Calculated properties

Calculations on BaSiCl$_{5}$F in I4mm with PBEsol yield a calculated electronic band gap of 3.49 eV. Calculations on Mg3RhGa2 in Immm (+2% uniaxial strain along [100]) with HSEsol (remark: doubtful: it relaxed to a cell whose proportions differ from the given one's by over 8%) yield a calculated electronic band gap of 0.00 eV. Calculations on FeLaBa$_{2}$O$_{6}$ in Fm$\bar{3}$m with SCAN (remark: not the ground state) yield a calculated electronic band gap of 0.98 eV. Calculations on ordered Mg$_{0.2}$Zn$_{0.8}$Se$_{0.2}$Te$_{0.8}$ in Imm2 with HSE06 yield a calculated electronic band gap of 2.26 eV. Calculations on Ga$_{2}$In$_{2}$BAs$_{5}$ in I$\bar{4}$m2 (+4.5% uniaxial strain parallel to [110]) with PBEsol yield a calculated electronic band gap of 0.00 eV. Calculations on B-tantala (at 6 GPa) with HSE06 yield a calculated electronic band gap of 4.87 eV. As measured, Ta2O5 (phase not stated) at ambient pressure has a band gap of 3.9 eV. Calculations on ordered PbS$_{0.2}$Te$_{0.8}$ in R$\bar{3}$m with HSE06 yield a calculated electronic band gap of 1.05 eV. With PBEsol, we obtain for Ga$_{4}$In$_{2}$P$_{3}$Sb$_{3}$ in P3m1 (in the unit cell of In$_{2}$Ga$_{4}$As$_{3}$Sb$_{3}$) a calculated electronic band gap of 0.00 eV. Calculations on gold in Fm$\bar{3}$m (-3% uniaxial strain parallel to [001]) with HSE06 yield a calculated electronic band gap of 0.00 eV. Measurements on unstrained Au (Fm-3m) find a band gap of 0 eV (a metal, no gap). Calculations on ZnNaRbS$_{2}$ in C2/c (shear strain of +3.6% between the [010] and [100] directions) with PBEsol yield a calculated electronic band gap of 2.28 eV. With OFR2, we obtain for SnAlMo$_{3}$Nb$_{3}$ in R3 a calculated electronic band gap of 0.00 eV. With evGW0@r²SCAN, we obtain for ordered In$_{0.125}$Sc$_{0.125}$Al$_{0.75}$N in P3m1 a calculated electronic band gap of 2.81 eV. Calculations on ordered SrBr$_{0.25}$Cl$_{1.75}$ in Pm with PBEsol yield a calculated electronic band gap of 5.14 eV. Calculations on Zn2Cd3SSe4 in Imm2 (+1.5% biaxial strain in the (001) plane, other dimensions held) with HSE06 yield a calculated electronic band gap of 1.75 eV. With mBEEF, we obtain for Ga7P4N3 in R3m a calculated electronic band gap of 0.00 eV. With DD-RSH-CAM, we obtain for Al$_{2}$SSe$_{2}$ in Cm (in the unit cell of Ga$_{2}$SSe$_{2}$) a calculated electronic band gap of 2.79 eV.